Calculated properties

PtS in P42/mmc, tetragonal; r2SCAN; computed energy gap: 0.79 eV; vs measured: band gap = 0.64 eV (tetragonal, B17, polycrystal, thermal gap, p-type)
cubic antiperovskite Na3OI, -2.4% equibiaxial strain in (001); LDA; mean atomic volume: 18.7 Å³ per atom
demicheleite-(I) (BiSI) in Pnma, orthorhombic, uniaxial strain ε = +3% along [010]; PBE+D3(BJ); static dielectric constant: 44.2
ZrSi2O6 in C222, orthorhombic; LAK (remark: doubtful); hole effective mass mh* harmonically averaged over directions: 1.954 m_0
In2ScAlN4 in Pm, monoclinic, lattice fixed to that of In2GaAlN4; PET-OMat-S (machine-learned potential); min. optical phonon freq. at Γ (imag. as negative): 92.75 cm⁻¹
TiZrN2 in P4/mmm, tetragonal; revTPSS; mean atomic volume: 10.9 Å³ per atom
Cr3Fe3GaBi in Pm; PBEsol; a-axis length: 5.302 Å; lattice parameter b: 4.197 Å; cell parameter along the c axis: 5.368 Å; density ρ: 9.614 g/cm³; ⟨dNN⟩: 2.472 Å; lattice parameter β (conventional cell): 119.5 deg
CsBrF6 in R-3, rhombohedral, uniaxial strain ε = -1.5% along [0001]; GW (G₀W₀@PBEsol); computed direct gap Eg,dir: 7.072 eV
HgCuSTe in P3m1, trigonal; MACE-MPA-0 (machine-learned potential); isotropic shear modulus μ (Hill approximation): 12.51 GPa; Young's modulus E in the Hill approximation: 34.47 GPa; elastic stiffness coefficient c11: 56.37 GPa; elastic stiffness coefficient c12: 38.98 GPa; elastic stiffness coefficient c13: 37.34 GPa; elastic stiffness coefficient c33: 94.45 GPa
Cu6GaBi in Pmm2; PBE; E_f: 0.06 eV/atom
KLaHf2O6 in I-42m, tetragonal; PBEsol; computed direct gap Eg,dir: 4.108 eV
WMo2CrN4 in P-3m1, trigonal; PBE; mean atomic volume: 9.7 Å³ per atom
HfZr2NbO8 in Pmm2, -1.6% uniaxial strain along [001]; PBE; strain energy: 2.484 meV/atom; uniaxial stress (+ tensile, − compressive): -4.194 GPa
ZrS2, 2D sheet, ε = +4% along the shortest lattice translation, zero transverse strain; PBE; EA: 5.18 eV
In2GaAlS6 in P-6m2, hexagonal; HSE06@PBE; computed energy gap: 1.01 eV
AlBP2 in R3m, rhombohedral; r2SCAN; elastic Debye temperature θD: 719.3 K
Zn2HgTe3 in Imm2, orthorhombic; PET-OMat-S (machine-learned potential); mean atomic volume: 31.8 Å³ per atom
Ag6AsPO8 in P23, cubic; PBEsol (remark: doubtful); DOS within ~0.4 eV of EF: 0.080 states/eV per atom
Ca2Cd3As3 in P4mm, tetragonal, lattice fixed to that of Ca2In3As3; PBE; DOS within ~0.2 eV of EF: 0.446 states/eV per atom
hcp Cu, +2% equibiaxial strain in (11-20); LDA (remark: without LO-TO splitting); highest-frequency Γ mode without LO–TO splitting: 238 cm⁻¹
GeSiO4 in Cmmm, orthorhombic; revTPSS; computed energy gap: 3.28 eV
NiFe in C2/m, monoclinic, uniaxial strain ε = -0.8% along [001]; PET-OMat-S (machine-learned potential); mean atomic volume: 11.2 Å³ per atom; vs measured: unstrained NiFe (P4/mmm): volume = 11.49 Å³/atom (diffraction)
wurtzite MnO in P63mc, spins alternating (0001) planes; PBEsol; a-axis length: 3.321 Å; cell parameter along the c axis: 5.287 Å; density ρ: 4.664 g/cm³; ⟨dNN⟩: 1.938 Å; vs measured: MnO (Fm-3m): density = 5.39 g/cm³ (single crystal, 298 K); MnO (P63mc): a = 3.372, c = 5.386 Å (diffraction)
InGa2As3 in P63mc, hexagonal; PBE; K0: 55 GPa
GdPd3As2 in C2/m, monoclinic; PBE+U; E_f: -0.78 eV/atom
NbWCN in P3m1, trigonal, +0.75% equibiaxial strain in (0001); PBEsol; DOS within ~0.2 eV of EF: 0.150 states/eV per atom; avg. Fermi velocity vF: 3.371 10⁵ m/s; strain energy: 3.145 meV/atom; half-trace of the in-plane stress tensor (compression negative): 6.011 GPa
ScAlN2 in P3m1, at 15 GPa; r2SCAN; electron effective mass: 0.53 m_0
InGa3Se3S in P3m1, trigonal, (0001) in-plane biaxial strain of +2%, no out-of-plane cell relaxation; PET-OMAD-S+D3(BJ) (machine-learned potential); strain energy: 6.779 meV/atom; half-trace of the in-plane stress tensor (compression negative): 2.248 GPa
ReNiBi in F-43m, cubic; MACE-MPA-0 (machine-learned potential); mean atomic volume: 18.4 Å³ per atom
Pb3SnC2 in P-3m1; r2SCAN; computed energy gap: 0.00 eV
MnFeSb in P-62m, on the lattice of MnFeAs; r2SCAN; DOS within ~0.2 eV of EF: 0.295 states/eV per atom; spin polarisation of the electronic states near the Fermi level: 7.29 %; maximum atom-resolved spin moment: 3.199 μB
Mg2SSe in P4/mmm, tetragonal, uniaxial strain ε = +1.5% along [110]; PBEsol; mean atomic volume: 19.0 Å³ per atom